First-principles data

compound, symmetry, method, remark, result, measured
gray elemental selenium, -, BLYP, it relaxed far from the starting structure, lattice constant a 9.008 Å; lattice constant c 5.066 Å, "a = 4.36, c = 4.96 Å (γ)"
Rh2Si, "Pnma, No. 62", OFR2, -, lattice constant a 5.408 Å; lattice constant b 3.918 Å; lattice constant c 7.377 Å, "a = 5.41, b = 3.93, c = 7.38 Å (X-ray diffraction, on the paper's own axes)"